Simulation summary

Formula	Space group	Method	Bandgap calculated with the HSE06 hybrid functional [eV]	experiment
γ-O5Ti3	-	HSE06	0.79	O5Ti3 (C2/m): band gap 0.3 eV (single crystal, 295 K, onset of optical conductivity from polarized reflectivity)
CdNi2O3	P-3m1, trigonal	HSE06	2.01	-
CuMgMn3O12Ti3	P1, triclinic	HSE06	0.91	-
CuF6Mn2	C2/m, monoclinic	HSE06	2.35	-